First-principles data

[DFT (PBE)] Ag5InSn2 in Pmm2, orthorhombic: a = 4.873 Å, b lattice parameter = 6.385 Å, unit-cell parameter c = 5.314 Å
[rVV10] AlGa2N3 in Fmm2 (remark: doubtful: it relaxed to a cell whose proportions differ from the given one's by over 8%): calculated Eg (direct) = 1.854 eV [measured: AlGa2N3 (alloy, P63mc): band gap = 4.09 eV (film, photoluminescence peak)]
[DFT-LDA] YScO3 in R-3: calculated E_gap = 4.37 eV [measured: YScO3 (amorphous): band gap = 6.0 eV (film)]
[LDA (VWN)] 3R-NbS2, two-dimensional (2D) nanosheet, 3L: density of states N(E) averaged over approximately EF ± 0.2 eV = 0.847 states/eV per atom
[r2SCAN+D3(BJ)] ordered TiSi0.875Ge0.125 in P2/m, monoclinic, substitutional As impurity at the Si site (site 5 of 5), 1 of 14 replaced: density of states N(E) averaged over approximately EF ± 0.4 eV = 0.529 states/eV per atom
[DFT (PBEsol)] ordered Hf0.5Ti0.5O2 in I-4m2, tetragonal: average volume per atom = 12.6 Å³/atom
[DFT (PBE)] CuAu-ordered In0.5Ga0.5Sb, substitutional Zn impurity at the Ga site, 1 of 8 replaced: energy of substitution = 0.27 eV
[r2SCAN+D3(BJ)] AlSe in C2/m, monoclinic, two-dimensional (2D) nanosheet, 1-layer: ⟨dNN⟩ = 2.447 Å, geometric thickness (center to center of the outermost atoms) = 3.193 Å, a = 3.749 Å, b lattice parameter = 9.925 Å
[rSCAN] B3 MgTe, (110) face, thickness t = 16.1 Å: ionisation energy = 6.16 eV
[DFT (PBEsol)] Ga2NP in P3m1, trigonal, neutral N-site vacancy (site 1 of 3), 36-atom supercell, elemental reference states: formation energy = 2.87 eV
[DFT (PBE)] In in P6_3/mmc, hexagonal, (0001) face, thickness t = 8.3 Å: vacuum work function = 3.91 eV [measured: In (I4/mmm): work function = 4 eV]
[r2SCAN meta-GGA] RbBH4, film with its surfaces parallel to the (001) planes, roughly 10 angstroms thick, using the ordered phase's crystallographic axes, outermost hydrogen atoms replaced by chlorine: calculated E_gap = 1.68 eV